{"compound": "tetragonal KCuO", "space_group": "I4/mmm", "system": "under biaxial strain of +1.5% in the (001) plane", "method": "HSE06", "calculated band gap [eV]": 2.79}
{"compound": "trigonal ZrTiPtS₆", "space_group": "P3m1", "method": "GW (G0W0@HSE06)", "calculated band gap [eV]": 1.12}
{"compound": "orthorhombic HfZrTa₂N₂", "space_group": "Imma", "method": "HSE06", "calculated band gap [eV]": 0.00}
{"compound": "trigonal CoBi₂O₆", "space_group": "P-31m", "system": "uniaxial strain ε = +1.6% along [0001]", "method": "PBEsol+DMFT", "calculated band gap [eV]": 0.31}
{"compound": "orthorhombic InS", "space_group": "Pnnm", "method": "HSE06", "remark": "doubtful: the result may owe much to the strain of another method's geometry", "calculated band gap [eV]": 2.20, "experimental value": "band gap = 2.07 eV (β, orthorhombic, indirect)"}
{"compound": "tetragonal Ti₄Si₃GeSe₄", "space_group": "I-42m", "method": "OFR2", "calculated band gap [eV]": 0.00}
{"compound": "SrCaCdAsSb", "space_group": "Cmc21", "method": "M11", "calculated band gap [eV]": 5.38}
{"compound": "Cd2Pb2SSe2Te", "space_group": "Amm2", "method": "HSE06", "calculated band gap [eV]": 1.26}
{"compound": "Ca2Nb2O7", "space_group": "C2/m", "method": "GW (G0W0@HSE06)", "calculated band gap [eV]": 6.85, "experimental value": "Ca2Nb2O7 (phase not stated): band gap = 4.3 eV (powder)"}
{"compound": "La3Zn2", "space_group": "I4/mmm", "method": "SOGGA", "calculated band gap [eV]": 0.00}
{"compound": "tetragonal LaCuAl₂Ga", "space_group": "I4mm", "system": "under biaxial strain of -3% in the (001) plane", "method": "HSE06", "calculated band gap [eV]": 0.00}
{"compound": "cubic Y₃AlN", "space_group": "Pm-3m", "system": "under biaxial strain of -1.6% in the (111) plane", "method": "HSE06", "calculated band gap [eV]": 0.00}
{"compound": "SrCaCd", "space_group": "P4/nmm", "method": "PBEsol", "calculated band gap [eV]": 0.00}
{"compound": "tetragonal Ga₂BiAs", "space_group": "P-4m2", "method": "r2SCAN", "calculated band gap [eV]": 0.00}
{"compound": "tetragonal Hf₂WPd", "space_group": "P4/mmm", "method": "LDA", "calculated band gap [eV]": 0.00}
{"compound": "3R-MoSe₂", "space_group": "R3m", "system": "under biaxial strain of +1.2% in the (0001) plane", "method": "SOGGA11", "calculated band gap [eV]": 0.87, "experimental value": "MoSe2 (R3m): optical gap = 1.54 eV (nanostructure, 1 layer, photoluminescence)"}
{"compound": "tetragonal BaCaSr₄In₂O₂", "space_group": "I4/mmm", "method": "PBEsol", "calculated band gap [eV]": 0.00}
{"compound": "Pb5STe4", "space_group": "R-3m", "method": "HSE06", "calculated band gap [eV]": 1.05}
{"compound": "tetragonal WTaMoRu", "space_group": "P4mm", "method": "PBEsol", "calculated band gap [eV]": 0.00}
{"compound": "MgTa2O6", "space_group": "C2/m", "method": "r2SCAN", "calculated band gap [eV]": 5.02, "experimental value": "MgTa2O6 (P42/mnm): optical gap = 4.28 eV (at an unstated temperature, from the absorption edge in transmission, on a single crystal)"}
{"compound": "cubic Ca₄Po₃Te", "space_group": "Pm-3m", "system": "under biaxial strain of +3.6% in the (001) plane", "method": "LDA", "calculated band gap [eV]": 1.38}
{"compound": "Sn3Si7", "space_group": "I-4m2", "method": "AM05+SOC", "calculated band gap [eV]": 0.00}
{"compound": "orthorhombic La₄Zn₄Ge₂InSn", "space_group": "Imm2", "method": "HSE06", "calculated band gap [eV]": 0.00}
{"compound": "Sc4CSe3", "space_group": "Cmmm", "method": "TM", "calculated band gap [eV]": 0.00}